First-principles data

Task: estimate the GGA-PBEsol result for Sn2C3Si3 (space group Cm, #8).
Answer: N(E) within ~0.2 eV of EF 0.174 states/eV per atom

Q: What does MACE-MPA-0 (machine-learned potential) give for Sr2ZrRuO6 (space group I4/m, #87)?
A: The V/N is 13.5 Å³/atom.

Q: What does GFN1-xTB (tight binding) give for Ga2AlAs3 (space group Imm2, #44) (-1.6% uniaxial strain parallel to [010])?
A: The frequency of the lowest Γ-point optical mode (negative values denote imaginary frequencies) is 59.72 cm⁻¹.

Experimentally, unstrained HfS3 (ZrSe3 type, P21/m) has an optical gap of 1.95 eV (diffuse reflectance spectroscopy).
Task: estimate the PBE0 result for HfS3 (space group P2_1/m, #11) (biaxially strained by +3% in the (001) plane).
Answer: calculated bandgap 2.95 eV

Task: estimate the GGA-PBE result for ScMn6Sn6 (space group P6/mmm, #191).
Answer: magnetization M 0.98 μB per atom

Q: What does GGA-PBE give for Sc2Ru3Ni3C2 (space group P-4m2, #115)?
A: The c33 is 346.0 GPa, the c44 is 15.80 GPa and the Poisson's ratio (Hill) is 0.395.

Q: What does vdW-DF-C09 give for AlBNSb (space group Pmm2)?
A: The formation energy from the elements is -0.05 eV atom⁻¹.

Task: estimate the SevenNet-l3i5 (machine-learned potential) result for Hf4TiCN4 (space group R3m, #160).
Answer: V/N 11.5 Å³/atom

Q: What does vdW-DF-cx give for KPbCO3F (space group P-6m2)?
A: The harmonic mean of the directional hole effective masses is 0.722 mₑ.

Q: What does PET-OMat-S+D3(BJ) (machine-learned potential) give for InGaPAs (space group P3m1, #156) (biaxially strained by -0.5% in the (11-20) plane)?
A: The V/N is 24.1 Å³/atom.

Task: estimate the PBEsol+U result for Li8SiO6 (space group P63cm).
Answer: calculated bandgap 4.59 eV

Task: estimate the MACE-MPA-0 (machine-learned potential) result for CaCoNiP2 (space group I-4m2, #119).
Answer: frequency of the lowest Γ-point optical mode (negative values denote imaginary frequencies) 130.6 cm⁻¹

Task: estimate the BLYP result for BP (space group P-6m2, #187).
Answer: N(E) within ~0.2 eV of EF 0.319 states/eV per atom and average vF 13.87 10⁵ m/s

Task: estimate the PET-OMAD-S (machine-learned potential) result for Ta2HfW2C5 (space group C2/m, #12).
Answer: V/N 10.9 Å³/atom

In the lab, Ni3Mn (Pm-3m) shows a volume of 11.60 Å³/atom (diffraction).
Task: estimate the GGA-PBEsol result for Cu3Au-type Ni3Mn.
Answer: V/N 10.8 Å³/atom

Experiment gives La3Al (Pm-3m) a band gap of 0 eV (a metal, no gap).
Task: estimate the PBE+D3(BJ) result for La3Al (space group Pm-3m, #221).
Answer: calculated bandgap 0.00 eV

Task: estimate the PET-OMat-S (machine-learned potential) result for PtPdSi (space group I-4m2, #119) (remark: doubtful; without LO-TO splitting).
Answer: ω_max(Γ) 309 cm⁻¹

Q: What does MACE-MPA-0 (machine-learned potential) give for CaPb2TeO6 (space group Fm-3m, #225)?
A: The V/N is 14.8 Å³/atom.

Task: estimate the GGA-PBEsol result for Cu2InAlO4 (space group P-3m1, #164) (remark: doubtful: it includes the strain energy of another functional's geometry).
Answer: formation energy from the elements -1.54 eV atom⁻¹

Q: What does GGA-PBEsol give for PtSn4 (space group Ccce) (+1.5% biaxial strain in the (001) plane) (remark: doubtful)?
A: The N(E) within ~0.2 eV of EF is 0.355 states/eV per atom and the energy difference ΔE with respect to the unstrained lattice is 3.530 meV atom⁻¹.

Q: What does PET-MAD-S 1.6 (machine-learned potential) give for ZrS2 (space group P4_2/nmc, #137)?
A: The frequency of the lowest Γ-point optical mode (negative values denote imaginary frequencies) is -95.45 cm⁻¹.

Task: estimate the SevenNet-0 (machine-learned potential) result for Co2PtMn (space group Pmmm, #47) (remark: not the ground state; doubtful: it relaxed to a cell whose proportions differ from the given one's by over 8%).
Answer: Hill-averaged shear modulus GH 62.00 GPa, VRH Young's modulus 170.3 GPa, Poisson's ratio (Hill) 0.373, longitudinal wave speed cL in a polycrystal 4.912 km/s, S-wave velocity of the polycrystalline material 2.209 km/s and elastic Debye temperature θD 323.8 K

Q: What does GGA-PBE give for alpha-Ti?
A: The frequency of the lowest Γ-point optical mode (negative values denote imaginary frequencies) is 132.9 cm⁻¹.

Q: What does GGA-PBEsol give for orthorhombic ZnSiN2 (space group Pna21) (-3% uniaxial strain along [001], other dimensions held)?
A: The harmonic mean of the directional hole effective masses is 1.064 mₑ, the energy difference ΔE with respect to the unstrained lattice is 13.61 meV atom⁻¹ and the σ (uniaxial, tension positive) is -13.59 GPa.